Calculated properties

At the vdW-DF-cx level, LaAgBi2 (space group P4/nmm, No. 129) (remark: doubtful: it includes the strain energy of another functional's geometry) shows a formation energy of -0.63 eV/atom.
According to LDA, ordered ZnGa1.5Al0.5O4 (space group R-3m, No. 166) (remark: doubtful: it includes the strain energy of another functional's geometry) has a formation energy of -2.32 eV/atom.
According to LDA, GeSi3C3Sn (space group Pmm2, No. 25) (remark: doubtful: it includes the strain energy of another functional's geometry) has a formation energy of 0.16 eV/atom.
According to PET-OMAD-S (machine-learned potential), SnSi7Ge2 (space group Cm) has a formation energy of 0.05 eV/atom.
According to PET-MAD-S 1.6 (machine-learned potential), CaMg2Au2 (space group I4/mmm, No. 139) has a formation energy of -0.64 eV/atom.
According to vdW-DF-cx, V2WRh (space group P4/mmm) has a formation energy of -0.19 eV/atom.
At the r²SCAN level, Mg2Cd3ZnO6 (space group C2, No. 5) shows a formation energy of -1.71 eV/atom.
According to HSE06, La4O (space group Pm-3m, No. 221) has a formation energy of -1.11 eV/atom.
At the r²SCAN level, ordered Cd0.75Zn0.25Te (space group Pmm2, No. 25) shows a formation energy of -0.56 eV/atom.
At the revTPSS level, LiSnP (space group P63mc) (remark: doubtful: it includes the strain energy of another functional's geometry) shows a formation energy of -0.17 eV/atom.
At the SevenNet-0 (machine-learned potential) level, Ca3ZnO (space group Pm-3m, No. 221) shows a formation energy of -1.34 eV/atom.
At the r²SCAN+D3(BJ)-ATM level, V4InC2As (space group P-6m2, No. 187) shows a formation energy of -0.57 eV/atom.
According to PET-OMAD-S (machine-learned potential), CdZn3S3Se (space group P3m1) has a formation energy of -0.72 eV/atom.
Experimentally, Ti2Ag (I4/mmm) has a formation enthalpy of -6.901 kJ/mol (powder, direct synthesis calorimetry). At the PBEsol level, Ti2Ag (space group I4/mmm, No. 139) shows a formation energy of -0.08 eV/atom.
According to LDA, TiVPd8 (space group P4/m, No. 83) (remark: doubtful: it includes the strain energy of another functional's geometry) has a formation energy of -0.34 eV/atom.
According to OFR2, LiCaRuGa3 (space group R3m, No. 160) (remark: doubtful: it includes the strain energy of another functional's geometry) has a formation energy of -0.37 eV/atom.